Task: estimate the rigid-ion Morse (force field) result for monoclinic MgO3Sn in No. 8.
Answer: mean atomic volume 11.3 A^3/atom

Q: What does DFT-PBE give for HfZr2Ta3N6 in P-62m?
A: The mean atomic volume is 11.3 A^3/atom.

In the lab, CuI (P63mc) shows a volume of 28.51 Å³/atom (diffraction).
Q: What does PW91 give for wurtzite CuI in No. 186?
A: The mean atomic volume is 29.0 A^3/atom.

Task: estimate the DFT-PBE result for Sn3Ge in P-4m2.
Answer: mean atomic volume 33.3 A^3/atom

Task: estimate the PET-OMat-S (machine-learned potential) result for cubic FeSbV in No. 216.
Answer: mean atomic volume 16.2 A^3/atom

Task: estimate the DFT-PBEsol result for monoclinic AgNaO3Ti in No. 15.
Answer: mean atomic volume 13.2 A^3/atom

As measured, Se2Si (Ibam) has a volume of 28.25 Å³/atom (diffraction).
Q: What does PBE+D3(BJ) give for monoclinic Se2Si in No. 15?
A: The mean atomic volume is 26.8 A^3/atom.

Q: What does AM05 give for zinc-blende GeC in F-43m?
A: The mean atomic volume is 12.1 A^3/atom.

Task: estimate the DFT-PBEsol result for rhombohedral BInNSb in No. 160.
Answer: mean atomic volume 17.1 A^3/atom

Task: estimate the PET-OMat-S+D3(BJ) (machine-learned potential) result for monoclinic AsGa6P3Sb2 in No. 5.
Answer: mean atomic volume 23.3 A^3/atom

Task: estimate the DFT (LDA) result for monoclinic ordered Sn0.5Ge0.5Sb2Te2.5S1.5 in No. 8.
Answer: mean atomic volume 27.9 A^3/atom

Q: What does DFT-PBE give for SiC7 in Amm2?
A: The mean atomic volume is 6.9 A^3/atom.